DFT results

Li4OBr2 [I4/mmm], uniaxial [110] strain of +2.25% / DFT (PBEsol) / mean atomic volume: 14.8 Å^3/atom
Cs2Li3At5 [C2/m], +1.2% biaxial strain in the (100) plane / r2SCAN meta-GGA / mean atomic volume: 43.3 Å^3/atom
SrHfPt2 [P4/mmm] / OFR2 / mean atomic volume: 21.0 Å^3/atom
BeCdSe2 [P-4m2], +0.5% (001) biaxial strain / PET-MAD-S 1.6+D3(BJ) (machine-learned potential) / mean atomic volume: 22.1 Å^3/atom
CrRh [Pmma], at 4 GPa / SevenNet-l3i5 (machine-learned potential) / mean atomic volume: 12.9 Å^3/atom
Mg2NiAl3 [P6_3/mmc] / EAM (force field) / mean atomic volume: 17.4 Å^3/atom
YAu2Ga2 [I4/mmm] / r2SCAN+SOC / mean atomic volume: 19.6 Å^3/atom
TaNi2As2 [P-3m1] / DFT (PBEsol) / mean atomic volume: 14.9 Å^3/atom
CdPbF6 [R-3] / PBEsol+D3 / mean atomic volume: 14.7 Å^3/atom
Zr2ZnAgIn2 [P-6m2] / SG4 / mean atomic volume: 19.5 Å^3/atom
breithauptite (NiSb) [P63/mmc] / r2SCAN meta-GGA / mean atomic volume: 17.1 Å^3/atom; vs measured: volume = 17.22 Å³/atom (diffraction)
ZnNiH3 [Pm-3m] / DFT (PBEsol) / mean atomic volume: 7.0 Å^3/atom
LaCuZn2Ge [Fmm2] / DFT (PBEsol) / mean atomic volume: 18.2 Å^3/atom
Ti3InGa2 [P4/mmm] / DFT-LDA / mean atomic volume: 15.7 Å^3/atom
MgCdCu4O6 [Pmm2] / SevenNet-l3i5 (machine-learned potential) / mean atomic volume: 11.4 Å^3/atom
Cd2Si [Fm-3m] / vdW-DF-C09 / mean atomic volume: 21.8 Å^3/atom
Ca4Cu [Pm-3m] / DFT-LDA / mean atomic volume: 33.3 Å^3/atom
In2Al2As3Bi [R3m] / DFT (PBEsol) / mean atomic volume: 27.5 Å^3/atom
BiAsSe [C2/m], at 0.5 GPa / DFT-LDA / mean atomic volume: 26.0 Å^3/atom
VIr [Cmcm] / r2SCAN+SOC / mean atomic volume: 13.7 Å^3/atom; vs measured: VIr (P4/mmm): volume = 13.79 Å³/atom (diffraction)
Pt7Au [Fm-3m] / EAM (force field) / mean atomic volume: 15.3 Å^3/atom
FePTe [P2_1/c] / LAK / mean atomic volume: 17.4 Å^3/atom
ScTaP2 [P4/mmm] / DFT-LDA / mean atomic volume: 16.2 Å^3/atom
TaP [I4_1md] / HISS / mean atomic volume: 15.5 Å^3/atom
Ga4Pb [I4/m] / PBEsol+D3(BJ) / mean atomic volume: 19.4 Å^3/atom
Hg3Zn3Se4Te2 [Cm], at 0.5 GPa / r2SCAN+D3(BJ) / mean atomic volume: 27.2 Å^3/atom
AuIn2SbTe2 [I-4m2] / rVV10 / mean atomic volume: 35.6 Å^3/atom
Ti2Al [P63/mmc] / EAM (force field) / mean atomic volume: 18.1 Å^3/atom
Ag5Mg [R32] / r2SCAN+D3(BJ) / mean atomic volume: 17.0 Å^3/atom
NbAg4 [I4/m] / PET-OMAD-S (machine-learned potential) / mean atomic volume: 16.7 Å^3/atom
Ca4SnPbTe6 [C2/m] / optPBE-vdW / mean atomic volume: 33.7 Å^3/atom
KRhTe2 [R-3m] / r2SCAN meta-GGA / mean atomic volume: 28.2 Å^3/atom